Simulation summary

We ran PET-MAD-S 1.6 (machine-learned potential) on TiSe$_2$ (titanium diselenide) (P6$_3$/mmc) (remark: doubtful: it includes the strain energy of another functional's geometry) and found that its formation energy per atom is -1.2 eV atom⁻¹.
We ran r²SCAN on RbCl2 (I4/mmm) (+3% biaxial strain in the (110) plane) (remark: doubtful: two programs disagree under PBEsol) and found that its hole effective mass (harmonic mean over directions) is 1.466 m₀.
We ran PET-MAD-S 1.6 (machine-learned potential) on Hf$_4$ZrN$_4$ (I4/m) (-1% biaxial strain in the (001) plane) and found that its average volume per atom is 13 Å³/atom.
When HfRu$_5$Al$_4$ (P4/mmm) (at 5 GPa) is calculated with r²SCAN, the DOS within ~0.2 eV of E$_F$ is 0.711 states/eV per atom.
We ran GFN1-xTB (tight binding) on ordered Ga$_{0.5}$Al$_{0.5}$P$_{0.5}$As$_{0.5}$ (Pmm2) (+2.25% biaxial strain in the (100) plane, other dimensions held) and found that its ΔE vs. the undeformed cell is 10.01 meV/atom and its average of the two in-plane principal stresses (tension taken as positive) is 3.059 GPa.
We ran PBEsol+D3 on antifluorite Li2S (Fm-3m) and found that its Poisson's ratio (Voigt–Reuss–Hill average) is 0.197, its aggregate compressional wave velocity V$_P$ is 7.410 km s⁻¹, its aggregate shear-wave velocity V$_S$ is 4.554 km s⁻¹ and its Debye temperature (elastic) is 608.8 K.
When Ca$_5$Cd$_2$ (C2/c) is calculated with GGA-PBEsol, the average volume per atom is 33 Å³/atom.
We ran LMBJ on monoclinic hafnia (P2$_1$/c) (+1.5% shear strain between [010] and [001]) and found that its computed lowest direct band-gap energy E$_{dir}$ is 6.037 eV. As measured, unstrained HfO2 (monoclinic, P21/c) has a smallest direct gap of 5.61 eV (powder, 300 K, diffuse reflectance).